First-principles data

Co3Ni4 (No. 146) / DFT (PBEsol) / density of states within about 0.2 eV of the Fermi level 1.127 states/eV per atom / spin polarisation near the Fermi level -71.46 % / largest spin moment on one atom 1.629 μB
wolframite-type NiMoO4 (No. 13) / DFT (r2SCAN) / volume 10.5 Å³ per atom
CO2 (No. 136) / DFT-LDA / volume 12.0 Å³ per atom [measured: CO2 (Pa-3): volume 14.82 Å³/atom (150 K, diffraction)]
Li4SiGeS6 (No. 1) / AM05 (remark: doubtful) / hole mass (harmonic mean over directions) 1.967 m_e
CuAu-ordered InGaSb2 (P-4m2) / LAK / energy of formation -0.30 eV per atom
VO2 (No. 225), keeping the WO2 lattice / vdW-DF2 / elastic constant C12 8.26 GPa / elastic constant C44 17.45 GPa / largest spin moment on one atom 1.159 μB / Poisson's ratio (Hill average) 0.310 / longitudinal speed of sound in a polycrystal 6.709 km/s / transverse speed of sound in a polycrystal 3.519 km/s
In4Ga3As6Sb (No. 160) / SevenNet-l3i5 (machine-learned potential) / bulk modulus 47 GPa
InGaS2Se (No. 8) / PET-OMat-S (machine-learned potential) / lowest optical phonon at the zone centre (negative if imaginary) 37.65 cm⁻¹